V3S4 (C2/m): theory against experiment

Volume
- calculated, r2SCAN+U: 17.1 Å³/atom
- calculated, PBE: 15.46 Å³/atom
- calculated, LDA: 14.35 Å³/atom
- calculated, r2SCAN: 16.61 Å³/atom
- calculated, PET-OMat-S (machine-learned potential): 15.51 Å³/atom
- calculated, PBEsol: 14.67 Å³/atom
- calculated, BLYP: 16.9 Å³/atom
- calculated, MACE-MPA-0 (machine-learned potential): 15.32 Å³/atom
- calculated, r2SCAN+rVV10: 16.36 Å³/atom
- lab: 15.62 Å³/atom (diffraction)